Computed values

BaNiSbSn (Cmcm) / MACE-MPA-0 (machine-learned potential) / heat of formation -0.58 eV per atom
RuAl (I41/amd) / r2SCAN+SOC / heat of formation -0.37 eV per atom [measured: RuAl (Pm-3m): formation enthalpy = -124 kJ/mol (give or take 0.017, by direct synthesis calorimetry)]
CaCuP (P6_3/mmc) / DFT-LDA / heat of formation -0.95 eV per atom
Ga2Al2TeSe5 (P1) / PET-MAD-S 1.6+D3(BJ) (machine-learned potential) / heat of formation -0.78 eV per atom
Al6CuLa (P4/mmm) / GGA-PBEsol / heat of formation -0.28 eV per atom
Nb2Si2Zr (P4/mbm) / vdW-DF-cx (remark: doubtful: it includes the strain energy of another functional's geometry) / heat of formation -0.77 eV per atom
CuGa2Pd (P4/mmm) / HSE / heat of formation -0.41 eV per atom
CaNi4S8 (R-3m) / DFT-LDA (remark: doubtful: it includes the strain energy of another functional's geometry) / heat of formation -0.64 eV per atom
AlNaPo2 (I4/mcm) / SCAN+rVV10 / heat of formation -0.46 eV per atom
Al3La4Ni (Pmm2) / r²SCAN / heat of formation -0.36 eV per atom
HfZrSnS6 (Cm) / vdW-DF3-opt1 / heat of formation -1.29 eV per atom
N3TaV2 (P6_3mc) / vdW-DF-cx (remark: doubtful: it includes the strain energy of another functional's geometry) / heat of formation -0.94 eV per atom